Calculated properties

| Crystal | Symmetry | Case | lab value | Method | Result |
|---|---|---|---|---|---|
| Cr5B2Ge | I4/mcm | neutral C interstitial, 32-atom cell | - | DFT-PBEsol | D(E) averaged from about 0.4 eV below to about 0.4 eV above EF 0.981 states/eV per atom |
| chalcopyrite GaCuSe2 | - | Ru_{Cu}, sublattice concentration 1/10 | undoped GaCuSe2 (I-42d): band gap = 1.7 eV (experimental value quoted from Samanta) | r²SCAN0 | computed largest spacing between adjacent energy levels near the Fermi level 1.964 eV; computed gap between the highest occupied and lowest unoccupied levels 1.964 eV; total spin moment per cell 3 Bohr magnetons; largest atomic spin magnetic moment 2.231 Bohr magnetons |
| Co5Ta(100) slab | Cmmm | d_slab = 7.1 Å | - | DFT-HSE06 | computed VBM–CBM gap 0.00 eV |
| B2PSb(11-20) slab | R3m | d_slab = 10.4 Å | - | DFT-HSE06 | computed lowest direct band-gap energy E_dir 1.361 eV |